orthorhombic NiPtRuU in No. 47 was studied in r²SCAN, where its theoretical band gap equals 0.0 eV.
Within r²SCAN, cubic Be13La in No. 226 is found to have an imaginary part of the interband dielectric function at 0.5 eV of 48, an imaginary part of the interband dielectric function at 0.75 eV of 21, an imaginary part of the interband dielectric function at 1 eV of 20, an imaginary part of the interband dielectric function at 1.25 eV of 15, an imaginary part of the interband dielectric function at 1.5 eV of 15 and an imaginary part of the interband dielectric function at 2 eV of 17.
orthorhombic H4LaN12P6 in No. 39 was studied in r²SCAN, where its electron effective mass equals 3.20 m0.
Within HSE06, 3R-tungsten(IV) selenide is found to have a theoretical minimum direct band gap of 2.03 eV, a theoretical band-gap energy (incl. SOC) of 1.36 eV and a theoretical lowest direct bandgap including spin-orbit interaction of 1.69 eV. When WSe2 (P63/mmc) is measured, the smallest direct gap is 1.62 eV (spectroscopic ellipsometry). When WSe2 (phase not stated) is measured, the band gap is 1.2 eV (layer-type structure).